First-principles data

crystal & space group & case & functional & calculated minimum direct energy gap [eV] & experimental value \\
\hline
ordered CdS0.4Se0.4Te0.2 & Cm & (010) surface, slab thickness = 6.4 Å & SCAN+rVV10 & 1.861 & - \\
Cu1 K1 O2 & - & (100) thin film, roughly 9 Å in thickness, outermost K sites occupied by Cs & HSE06 & 3.111 & - \\
ordered Mg0.4Cd0.2Zn0.4Te & I-4m2 & (100) surface, slab thickness = 8.9 Å & HSE03 & 2.481 & - \\
Ag2 Ge1 S3 & Imm2 & (100) surface, slab thickness = 3.8 Å & HSE06 & 2.919 & bulk Ag2 Ge1 S3 (Cmc21): smallest direct gap = 2.13 eV (powder, UV-vis diffuse reflectance) \\